Computed values

Formula & Symmetry & Case & Functional & Remark & Result & lab value \\
\hline
Mg$_2$ZnC$_3$N$_6$ & C2/m, no. 12 & - & r²SCAN & - & density ρ 3.016 g/cm3; mean nearest-neighbour distance 1.466 Å; lattice constant a 5.625 Å; b 9.743 Å; c lattice constant 5.058 Å; angle between the a and c axes of the conventional cell 111.6 ° & - \\
Heusler TiCo$_2$Al & - & - & HSE06 & doubtful & electronic density of states near the Fermi level (within about 0.2 eV) 0.207 states/eV per atom; spin polarisation near the Fermi level 93.53 %; largest atomic spin magnetic moment 1.124 Bohr magnetons & ordered moment 0.35 μB (for Co) \\
HfNbMo$_6$ & P4/mmm, no. 123 & - & PET-OMat-S (machine-learned potential) & - & B$_0$ 216 GPa & - \\
TiV$_2$C$_2$N & C2, no. 5 & - & HSE03 & - & calculated band gap E$_g$ 0.00 eV & - \\
Mg$_2$Zn$_2$SSe$_3$ & R3m, no. 160 & in the Cd$_2$Zn$_2$SSe$_3$ lattice & r²SCAN & - & mean nearest-neighbour distance 2.508 Å; mean distance between the magnesium site and the 4 closest atoms 2.565 Å & - \\
Lu$_3$YO$_6$ & P3m1, no. 156 & - & PBEsol & - & calculated band gap E$_g$ 3.99 eV & - \\
K$_2$Au$_2$Se$_3$S & Amm2, no. 38 & - & WC & doubtful: it includes the strain energy of another functional's geometry & formation energy per atom -0.56 eV per atom & - \\
Ga$_3$B$_4$P$_7$ & I$\bar{4}$m2, no. 119 & biaxial ε$_∥$ = -2%, (100) plane & MACE-MPA-0 (machine-learned potential) & - & strain energy per atom 8.140 meV atom⁻¹; mean in-plane stress (negative in compression) -4.423 GPa & - \\
WInO$_4$ & P2$_1$/c, no. 14 & -3.6% strain along the [100] axis, no transverse cell relaxation & SevenNet-0 (machine-learned potential) & without LO-TO splitting & highest optical phonon frequency at Γ 682 cm-1 & - \\
scheelite-type scandium vanadate & I4$_1$/a, no. 88 & biaxial ε$_∥$ = +1%, (110) plane & DD-RSH-CAM & - & calculated band gap E$_g$ 5.00 eV & unstrained ScVO4 (I41/amd): optical gap 3.49 eV (77 K, lowest band of the luminescence excitation spectrum) \\
In$_2$Ga$_2$P$_2$SbAs & P2, no. 3 & - & r²SCAN & doubtful: the gap is so narrow that the bands may be inverted & m$_e$* 0.04 m_e & - \\
BeGaAlSe$_4$ & I$\bar{4}$, no. 82 & - & PBEsol & - & m$_e$* 0.19 m_e & - \\